PBEsol+D3 gives Al4Se3S3 (Cm, no. 8) (remark: doubtful: it includes the strain energy of another functional's geometry) a mixing energy relative to Al2Se3 and Al2S3 in the P3m1 structure of 10.37 meV per atom.
SCAN+rVV10 predicts that Ag2LaSi2 (P4/mmm) has a cell volume per atom of 19.4 Å^3/atom. As measured, Ag2LaSi2 (I4/mmm) has a volume of 19.63 Å³/atom (diffraction).
LDA gives TiHf2Se6 (R-3, no. 148) (+1.5% (0001) biaxial strain) (remark: doubtful: the gap is so narrow that the bands may be crossed or inverted) a calculated electronic band gap of 0.05 eV.
EAM (force field) predicts that AlCuMg (Imma, no. 74) (pressure: 15 GPa) has a cell volume per atom of 14.7 Å^3/atom.
LDA gives RuIr (Pm-3m, no. 221) (remark: doubtful) a cell volume per atom of 14.0 Å^3/atom.
LDA gives MgCdSi2P4 (I-4) (-2.4% biaxial strain in the (001) plane) a cell volume per atom of 20.2 Å^3/atom.
r2SCAN predicts that Hf2PTe2 (C2/m, no. 12) has an electronic DOS in a window of about ±0.4 eV centered on the Fermi energy of 0.295 states/eV per atom.
PBEsol gives PtNaRbH2 (R3m, no. 160) a C33 of 14.89 GPa, a C44 of 3.70 GPa, a Poisson's ratio (Voigt–Reuss–Hill average) of 0.337, a polycrystalline P-wave velocity of 2.119 km/s, a polycrystalline shear wave velocity of 1.050 km/s and a Debye temperature from elastic constants of 121.3 K.
r2SCAN predicts that CuCs4KO2Se (P4/mmm, no. 123) has an electron band mass of 0.51 m_e.
r2SCAN gives CdZn2PbSe2Te2 (Cm, no. 8) (remark: doubtful: this method may have relaxed the cell to another structure than the given one) a cell volume per atom of 29.3 Å^3/atom.
r2SCAN+D4 predicts that InCuBe2S4 (I-42m, no. 121) has a formation enthalpy of -0.95 eV/atom.
r2SCAN+D3(BJ) predicts that Ga2S2Se (Imm2, no. 44) has a calculated electronic band gap of 1.11 eV.
SevenNet-0 (machine-learned potential) predicts that BaClBr (R-3m, no. 166) (remark: without LO-TO splitting) has an ω_max(Γ) of 140 cm-1.
HSE06 predicts that SnPbSeTe (P2/m, no. 10) has a calculated electronic band gap of 0.18 eV.
HSE06 predicts that Zn2SrP (I-4m2, no. 119) has an electronic DOS in a window of about ±0.2 eV centered on the Fermi energy of 0.274 states/eV per atom and an average Fermi velocity of 6.764 10⁵ m/s.
WC predicts that AlScCO (P6_3mc, no. 186) (+1.6% axial strain along [1-100] at fixed cross-section) has a calculated electronic band gap of 1.10 eV.
r2SCAN gives PbSr4Te3Se2 (Cm, no. 8) a formation enthalpy of -1.84 eV/atom.
SCAN predicts that B7P2N3Sb2 (R3m, no. 160) (remark: doubtful: it includes the strain energy of another functional's geometry) has a formation enthalpy of 0.26 eV/atom.
PBEsol gives Cd3S2Se (R3m, no. 160) a formation enthalpy of -0.61 eV/atom.
SCAN+rVV10 gives TiHfN2O (I4mm, no. 107) a formation enthalpy of -2.37 eV/atom.
HLE16 predicts that Mg2Hg2SeTe3 (P-4m2) has a calculated electronic band gap of 1.18 eV.
r2SCAN gives Al2ZnTe4 (P-42m, no. 111) a lattice parameter along the a axis of 5.944 Å, a unit cell dimension c of 6.100 Å, a theoretical density of 4.852 g/cm^3, an avg. NN distance rNN of 2.647 Å and a shortest Zn–X distance (X any atom) of 2.660 Å. In experiments on Al2ZnTe4 (phase not stated), the density is 4.95 g/cm³ (structure assignment uncertain).
LDA gives GaIn3AsSb3 (R3m, no. 160) (remark: without LO-TO splitting) an ω_max(Γ) of 215 cm-1.
LDA gives AlGa2InSbP3 (Pm, no. 6) (remark: doubtful: it includes the strain energy of another functional's geometry) a mixing energy relative to Ga3AlSbP3 and In3AlSbP3 in the Pm structure of -7.474 meV per atom.
rev-vdW-DF2 gives Au2VZr5 (P-4m2, no. 115) (remark: not the ground state; doubtful: it includes the strain energy of another functional's geometry) a formation enthalpy of -0.28 eV/atom.
LDA predicts that SnGaNi (F-43m, no. 216) has an electronic DOS in a window of about ±0.2 eV centered on the Fermi energy of 0.337 states/eV per atom and an average Fermi velocity of 9.618 10⁵ m/s.
r2SCAN gives Cs3OI (Pm-3m, no. 221) a theoretical density of 4.446 g/cm^3, an avg. NN distance rNN of 3.178 Å, a lattice parameter along the a axis of 5.870 Å and a mean distance between the cesium site and the 2 closest atoms of 2.935 Å.
PBEsol gives Cu2CaSiS4 (I-42m, no. 121) (+1.6% axial strain along [100] at fixed cross-section) a lowest optical-branch frequency at the BZ center (negative for an imaginary mode) of 61.67 cm-1, a direction-averaged optical dielectric constant of 7.041 and a directionally averaged long-wavelength refractive index of 2.653.
r2SCAN predicts that TaV2TiSi4 (Pmm2, no. 25) has a formation enthalpy of -0.33 eV/atom.
PBEsol gives Al4In3P7 (R3m, no. 160) a lowest optical-branch frequency at the BZ center (negative for an imaginary mode) of 36.72 cm-1, a direction-averaged optical dielectric constant of 9.297 and a directionally averaged long-wavelength refractive index of 3.049.
MACE-MPA-0 (machine-learned potential) predicts that InKMg2S4 (I-42m, no. 121) has a Hill shear modulus of 11.42 GPa, a modulus of elasticity (Hill average) of 30.81 GPa, a C11 of 78.06 GPa, a C12 of 38.09 GPa, a C13 of 32.96 GPa and a C33 of 26.48 GPa.
r2SCAN predicts that C2SiGe3 (Imm2, no. 44) has a cell volume per atom of 15.4 Å^3/atom.